Computed values

crystal; space group; case; observed; theory; remark; calculated bandgap [eV]
CaMg2Sb2; P-3m1; -; -; HSE06@PBE; -; 1.3
In₂S₃; #109; -; In2S3 (beta, tetragonal, I41/amd): band gap 2.0 eV (single crystal, optical absorption); DSH; -; 3.8
LaCoGa₃; #107; on the lattice of LaCoSi3; -; LDA; -; 0.0
Ti₂WCu; #225; -; -; HSE06; -; 0.0
Ta₂Mo₃; #69; -; -; HSEsol; -; 0.0
ilmenite-type NaMnCl₃; -; +3% biaxial strain in the (11-20) plane; -; optB86b-vdW; -; 2.1
Mo₃Ru₄Al; #65; on the lattice of Ta3Ru4Al; -; HSE12; -; 0.0
InGa₂PBi₂; #119; -; -; r²SCAN; -; 0.0
Ba₂Ag₂S₂Se; #12; +3% biaxial strain in the (001) plane, other dimensions held; -; N12; -; 1.2
ordered Si₀.₁Ge₀.₉; #119; +1.6% uniaxial strain along [110]; -; r2SCAN0; -; 1.6
Ba3SSe2; Immm; -; -; HSE06; -; 2.9
AgAuSn₂; #123; on the lattice of AgInSn2; -; SCAN+rVV10; doubtful: it relaxed to a cell whose proportions differ from the given one's by over 8%; 0.0
ZrSnPtS₆; #156; -; -; optB88-vdW; -; 0.5
NaTlFe2O4; C2; -; -; PBE0; -; 3.9
ZnAlBO4; I-4; -1.6% biaxial strain in the (001) plane; -; LDA; -; 4.2
BaAg₂TiF₈; #10; -0.75% biaxial strain in the (100) plane; -; HSE06; -; 3.7